Computed values

tetragonal SrAuSi$_{3}$ [I4mm] was studied in LDA, where its computed band gap equals 0.00 eV. Experiment gives it a band gap of 0 eV (BaNiSn3 type, a metal, no gap).

Within HSE06, a sheet of CrSBr [Pmmn] (1 layer) is found to have a computed band gap of 1.92 eV. As measured, CrSBr (Pmmn) has an optical gap of 1.32 eV (film, 15 layers, 4 K, micro-photoluminescence).

orthorhombic HfPtSi$_{2}$ [Pmc2$_{1}$] was studied in optB88-vdW, where its computed band gap equals 0.00 eV.

PaSO [F-43m] was studied in HSE06, where its computed band gap equals 0.00 eV.